First-principles data

tetragonal AlGaSc2N4 in I-4, No. 82 (-3% uniaxial strain along [110]) was studied in r²SCAN, where its calculated VBM–CBM gap equals 3.16 eV. Ti4CrN5 in I4/mmm was studied in HSE06, where its calculated VBM–CBM gap equals 0.00 eV. Within MS0, monoclinic sulphur in P21/c, No. 14 (+2% biaxial strain in the (010) plane) is found to have a calculated VBM–CBM gap of 2.89 eV. Measurements on unstrained S (Fddd) find a band gap of 2.5 eV. rhombohedral ScSrBaSbO6 in R3, No. 146 was studied in LAK, where its calculated VBM–CBM gap equals 4.51 eV. rhombohedral Pb2Sn2SSeTe2 in R3m, No. 160 was studied in HSE06, where its calculated VBM–CBM gap equals 0.34 eV. Within DD-r²SCANH, orthorhombic Sb4N6Se in Pnnm, No. 58 is found to have a calculated VBM–CBM gap of 1.43 eV. Sn3Te4 in R-3m (+1.5% biaxial strain in the (0001) plane) was studied in LDA, where its calculated VBM–CBM gap equals 0.00 eV. orthorhombic Ru2HgP in Cmcm, No. 63 was studied in LDA, where its calculated VBM–CBM gap equals 0.00 eV. Within r²SCAN+D3(BJ), trigonal Sn2HfS6 in P-31m, No. 162 is found to have a calculated VBM–CBM gap of 0.97 eV. monoclinic BiScNa2Se2S2 in P2/m, No. 10 was studied in CAM-B3LYP, where its calculated VBM–CBM gap equals 4.95 eV. monoclinic NbSr2N3 in C2/c, No. 15 (+2% biaxial strain in the (001) plane) was studied in HSE06, where its calculated VBM–CBM gap equals 3.43 eV. trigonal cesium hexafluoroiridate(IV) in P-3m1, No. 164 was studied in PBEsol+SOC (remark: doubtful), where its calculated VBM–CBM gap equals 0.39 eV. Within HSE06, tetragonal SnAg2MgSe4 in I-42m, No. 121 (+1.5% biaxial strain in the (110) plane, other dimensions held) is found to have a calculated VBM–CBM gap of 1.03 eV. tetragonal Pd5Mn3 in P4/mmm, No. 123 (no spin) was studied in BEEF-vdW, where its calculated VBM–CBM gap equals 0.00 eV. monoclinic Sr6TeS4Se in C2/m, No. 12 was studied in HSE06, where its calculated VBM–CBM gap equals 2.97 eV. tetragonal AgAu8 in I4/mmm, No. 139 was studied in HSE06, where its calculated VBM–CBM gap equals 0.00 eV. Zr3VAu2 in Cm was studied in r²SCAN, where its calculated VBM–CBM gap equals 0.00 eV. Within HSE06, MnFe3B4 in C2/c is found to have a calculated VBM–CBM gap of 0.00 eV. MoGe2 in Pnma was studied in SOGGA, where its calculated VBM–CBM gap equals 0.00 eV. Experimentally, MoGe2 (phase not stated) has a band gap of 0 eV (metallic, no gap). Within HISS+SOC, monoclinic InSiGe2C3N in Pm, No. 6 is found to have a calculated VBM–CBM gap of 3.40 eV. MnBr2 in C2/m was studied in HSE06+D3(BJ), where its calculated VBM–CBM gap equals 4.36 eV. In the lab, MnBr2 (P-3m1) shows a band gap of 4.4 eV (film, 1 layer, 1.7 K, scanning tunnelling spectroscopy). Within GW (G0W0 from PBE), orthorhombic Ge2SSe in Pmn21, No. 31 (+1.6% biaxial strain in the (010) plane) is found to have a calculated VBM–CBM gap of 1.49 eV. Measurements on unstrained Ge2SSe (alloy, Pnma) find a band gap of 1.38 eV (polarised absorption and photoreflectance). RbPbCl3 in R-3 (-0.8% biaxial strain in the (11-20) plane) was studied in HSE06, where its calculated VBM–CBM gap equals 4.62 eV. triclinic C10H4N2S2 in P-1, No. 2 was studied in TASK, where its calculated VBM–CBM gap equals 2.18 eV.